{"formula": "Hf3AlN", "sg": "Cmcm", "case": "(130) surface", "xc": "r²SCAN", "surface energy σ [J/m2]": 1.95}
{"formula": "Ba2Hf7O16", "sg": "R-3", "xc": "r²SCAN", "κ_L along a at 300 K (BTE, r2SCAN) [W/mK]": 3.93, "phonon thermal conductivity along b at 300 K from r²SCAN Boltzmann transport calculations [W/mK]": 3.93, "c-axis κ_lat at 300 K from first-principles Boltzmann transport (r²SCAN) [W/mK]": 6.15, "cutoff MFP giving half of the total lattice thermal conductivity at 300 K by the BTE with the r2SCAN meta-GGA [nm]": 30.5, "isotopically pure average lattice thermal conductivity at 300 K (r2SCAN, BTE) [W/mK]": 4.68, "proportion of heat-carrying phonon scattering due to four-phonon interactions in an r2SCAN BTE calculation at 300 K [%]": 7.5}
{"formula": "YGeO", "sg": "P4/nmm", "xc": "r²SCAN", "shear modulus [GPa]": 25, "Young's modulus [GPa]": 67}
{"formula": "GeV2O6", "sg": "P-1", "xc": "HSE06", "remark": "without scattering by spins", "lattice thermal conductivity κ_a at 300 K (Boltzmann transport, HSE06 hybrid functional) [W/mK]": 18.82, "b-axis lattice thermal conductivity at 300 K (HSE06, phonon BTE) [W/mK]": 9.02, "lattice thermal cond. κ_latt ∥ c (T = 300 K, HSE06, Boltzmann eq.) [W/mK]": 10.63, "mean lattice contribution to the thermal conductivity at 300 K with all elements monoisotopic (Boltzmann equation, HSE06) [W/mK]": 12.84, "maximum directional lattice thermal conductivity κ_lat at T = 300 K (BTE with HSE06 force constants) [W/mK]": 19.21}
{"formula": "TbCo₄Ga", "sg": "P6/mmm", "xc": "r²SCAN", "remark": "4f levels left out", "calculated bandgap energy [eV]": 0.00}
{"formula": "Cu₂MgSiO₅", "sg": "C2/m", "case": "temperature: 300, mass of: Mg, mass: 58.7", "xc": "Boltzmann equation in r2SCAN+U, with Mg's mass set to 58.7", "average phonon linewidth-to-frequency ratio at 300 K from the r2SCAN+U Boltzmann transport equation with the mass of one element modified [%]": 2.50, "κ_C/(κ_P + κ_C) at T = 300 K (phonon BTE, r2SCAN+U, mass substitution on one element) [%]": 6.35, "ratio of four-phonon to total scattering for heat-transporting modes at T = 300 K in an r2SCAN+U BTE calculation with the mass of one atomic species altered [%]": 9.5, "κ-weighted median phonon MFP at 300 K with mass substitution on one element (Boltzmann transport, r2SCAN with Hubbard U) [nm]": 71.4}
{"formula": "monoclinic Cu₆Sn₅", "xc": "r²SCAN", "E_form [eV/atom]": 0.02, "experiment": "formation enthalpy = -77.4 kJ/mol, or -0.07293 eV/atom (η', 298 K)"}
{"formula": "ZnTe", "xc": "LAK", "calculated bandgap energy [eV]": 1.74, "experiment": "band gap = 2.25 eV (cubic, 300 K)"}
{"formula": "Ca₂NiPd₂", "sg": "Immm", "xc": "r²SCAN", "second-highest principal plasma energy divided by the highest": 0.95, "flat-surface solar absorptance [%]": 45, "light transmittance τ_v of a layer of thickness 10 nm under daylight illumination [%]": 34, "plasmonic figure of merit −ε′/ε″ at 633 nm": 0.26, "reflectance at 633 nm [%]": 53, "reflectivity difference ΔR between polarisations at λ = 633 nm [points]": 33}
{"formula": "ScSn₂", "sg": "I4₁/amd", "xc": "the Boltzmann equation for a metal (r2SCAN, scaled by Ziman's formula, with PBEsol's spin-orbit correction)", "ρ_ph(77 K) from Ziman's formula (r2SCAN, with any SOC correction) [μΩ cm]": 5.92}
{"formula": "CaLaFeMoO₆", "sg": "Pc", "xc": "derived from Berry phases for the Born charges (r2SCAN+U)", "max. principal BEC of Mo [e]": 5.62}
{"formula": "In₃Te₂", "sg": "R-3m", "xc": "Ziman's formula (on r2SCAN's electron-phonon coupling, with PBEsol's spin-orbit correction)", "relative increase in electron-phonon resistivity with temperature at 300 K in r²SCAN (spin-orbit correction included, if any) [% per K]": 0.341}
{"formula": "chalcopyrite MgSiP2", "sg": "I-42d", "xc": "evGW0 from r2SCAN", "evGW0 direct band gap [eV]": 2.40, "experiment": "band gap = 2.34 eV (chalcopyrite, UV-vis-NIR transmittance)"}
{"formula": "Ca2PbGeN4", "sg": "Pmn21", "xc": "r²SCAN", "ρ_calc [g cm⁻³]": 5.44, "signed distance to the hull of all other phases (positive above) [meV atom⁻¹]": 250, "cohesive energy [eV/atom]": 4.15}
{"formula": "double perovskite Sr₂InOsO₆", "xc": "r²SCAN", "E_form [eV/atom]": -2.23}
{"formula": "CdBeSi₂N₄", "sg": "I-4", "xc": "r²SCAN", "net magnetization [μ_B/atom]": 0.00}
{"formula": "SrPrCuGaO₅", "sg": "Cc", "xc": "r²SCAN", "remark": "4f moments left out", "largest site-resolved magnetic moment [Bohr magnetons]": 0.52, "volume magnetization μ_0M [T]": 0.00}
{"formula": "SbTe", "sg": "P-3m1", "xc": "rev-vdW-DF2", "cell volume per atom [A^3/atom]": 32.4}
{"formula": "Pu₂Si₃", "sg": "Cmcm", "xc": "r²SCAN", "E_form [eV/atom]": -0.64}
{"formula": "LiEuSn", "sg": "Pnma", "xc": "r²SCAN", "calculated bandgap energy [eV]": 0.00}
{"formula": "Cs₃Nd(PO₄)₂", "sg": "P2₁/m", "xc": "HSEsol", "remark": "4f levels left out", "calculated bandgap energy [eV]": 6.58}
{"formula": "double perovskite Ba₂GdNbO₆", "sg": "I4/m", "case": "gap: own", "xc": "Meep, on r2SCAN", "mask's best-focus shift between two pitches [nm]": 14.5, "photomask dense-line image contrast [%]": 100}
{"formula": "NdAsO₄", "sg": "I4₁/a", "xc": "r²SCAN", "cell volume per atom [A^3/atom]": 12.7}
{"formula": "YAl₃N₄", "sg": "Cm", "xc": "r²SCAN", "ρ_calc [g cm⁻³]": 3.84, "signed distance to the hull of all other phases (positive above) [meV atom⁻¹]": 279, "cohesive energy [eV/atom]": 5.70}
{"formula": "AgMg₂InTe₄", "sg": "I-42m", "xc": "r2SCAN+rVV10", "E_form [eV/atom]": -0.67}
{"formula": "Mn5B3", "sg": "I4/mcm", "xc": "r²SCAN", "largest site-resolved magnetic moment [Bohr magnetons]": 2.22, "volume magnetization μ_0M [T]": 1.38, "absolute value of the spin polarization at E_F [%]": 35, "energy gain of the FM state over the most stable alternative spin configuration [meV per magnetic atom]": 59}
{"formula": "Ho₅S₇", "sg": "C2/m", "xc": "r²SCAN", "E_form [eV/atom]": -2.39}
{"formula": "Mg₂CdS₃", "sg": "Cmc2₁", "xc": "r2SCAN, of the electrons alone, at long wavelengths", "birefringence Δn": 0.023, "index of refraction (n)": 2.056}
{"formula": "ordered Mg₀.₅Hg₀.₅Te₀.₅Se₀.₅", "sg": "R3m", "case": "temperature: 300", "xc": "PBEsol", "phonon thermal conductivity κ_ph in the best heat-conducting direction at 300 K (Boltzmann transport, PBEsol functional) [W/mK]": 2.58, "average lattice thermal conductivity of the isotopically pure crystal at 300 K (BTE, PBEsol) [W/mK]": 2.21, "τ_4ph⁻¹/τ_tot⁻¹ of heat-carrying modes (300 K, BTE, PBEsol) [%]": 35.6, "Λ_50 (PBEsol phonon BTE, 300 K) [nm]": 15.8, "a-axis lattice thermal conductivity at 300 K (BTE, PBEsol) [W/mK]": 2.58, "lattice thermal conductivity along the b axis at 300 K from the Boltzmann transport equation with PBEsol [W/mK]": 2.58}
{"formula": "ScFeAl", "sg": "Amm2", "xc": "r²SCAN", "shear modulus [GPa]": 70, "Young's modulus [GPa]": 170}
{"formula": "D023 ZrAl₃", "sg": "I4/mmm", "xc": "r²SCAN", "bulk modulus K [GPa]": 110}
{"formula": "CsAgGeF₆", "sg": "P312", "xc": "HSE06 with spin-orbit coupling", "calculated bandgap energy [eV]": 4.95}